Simulation summary

Crystal, Symmetry, System, Theory, Remark, Computed smallest direct gap [eV], experimental value
Ba2PbTiO6, "Pmm2, no. 25", uniaxially strained by -3.6% along [100], DFT-PBEsol, -, 1.049, -
GaAl2N3, "Pm, no. 6", uniaxially strained by -0.5% along [010], GLLB-SC, -, 4.773, "GaAl2N3 (alloy, P63mc): band gap 4.87 eV (film, optical transmittance and reflectance)"
SrGeO3, "R32, no. 155", pressure: 5 GPa, DFT (LDA), -, 1.582, "SrGeO3 (cubic perovskite, Pm-3m) at ambient pressure: smallest direct gap 3.5 eV"
Li3InGa2S6, -, nanosheet, r2SCAN+rVV10, -, 2.889, -
defect chalcopyrite CdGa2S4, -, -, DFT-PBE, -, 2.088, "smallest direct gap 3.25 eV (thiogallate, 300 K, forbidden transition, optical)"
Sb2Se2Te, "R-3m, no. 166", -, DFT-PBE, -, 0.181, -
Ta3VO10, Pm, at 15 GPa, r2SCANh, -, 2.913, -
LaYAl2O6, "I-42m, no. 121", "biaxial ε∥ = +0.8%, (001) plane", DFT-PBE, -, 3.698, -
Rb2O6IBr, "Cm, no. 8", keeping the Cs2O6IBr lattice, HSE06@PBE, -, 4.568, -
AlN, F-43m, -1.6% biaxial strain in the (001) plane, DFT-HSE06, -, 5.590, "AlN (F-43m): smallest direct gap 5.93 eV (film, spectroscopic ellipsometry)"
BaCdOS, "R3m, no. 160", keeping the BaSrOS lattice, HSE06@PBE, -, 2.445, -
AuBiO2, P3m1, -, HSE06@PBE, -, 2.065, -
Ba2BiTaO6, "Pmm2, no. 25", -, PBE0@PBE, -, 4.104, "Ba2BiTaO6 (R-3): band gap 3.2 eV (film, 40 nm, optical absorption)"
CaMnAsBi, "I4/mmm, no. 139", "biaxial ε∥ = +3%, (001) plane", HSE03, "doubtful: the step to a band edge, which was taken from another method's bands, may not hold here", 0.457, -
Sr2ZrHfO6, P4/mmm, on the lattice of Ba2ZrHfO6, DFT-r2SCAN, -, 3.988, -
KSc2TaO6, "P4mm, no. 99", -, HSEsol, -, 3.679, -
MgHg3Zn2S6, "P3m1, no. 156", -, HSE06@PBE, -, 1.224, -
zinc blende InSb, "F-43m, no. 216", -, DFT-HSE06, doubtful: the gap is so narrow that the bands may be crossed or inverted, 0.119, "band gap 0.18 eV (sphalerite, at Γ)"
MnPO3, "C2/m, no. 12", -, rSCAN, -, 3.720, -
CsYCdSe3, "Cmcm, no. 63", "biaxial ε∥ = -1%, (010) plane", HSE06@PBE, -, 2.934, "CsYCdSe3 (Cmcm): optical gap 2.54 eV (for light along the 11.1 Å axis, at an unstated temperature, by optical absorption, on a single crystal)"
ordered PbS0.5Se0.5, "P4/mmm, no. 123", pressure: 4 GPa, DFT-r2SCAN, -, 0.306, "PbS0.5Se0.5 (alloy, Fm-3m) at ambient pressure: band gap 0.33 eV (300 K)"
BaZnF2Cl2, R-3m, -, HSE06@PBE, -, 5.439, -
SiC, P63/mmc, -, DFT-HSE06, -, 2.328, "SiC (cubic, F-43m): smallest direct gap 6.0 eV (300 K)"
Al3PAs2, "I-4m2, no. 119", -, r2SCAN0, -, 3.445, -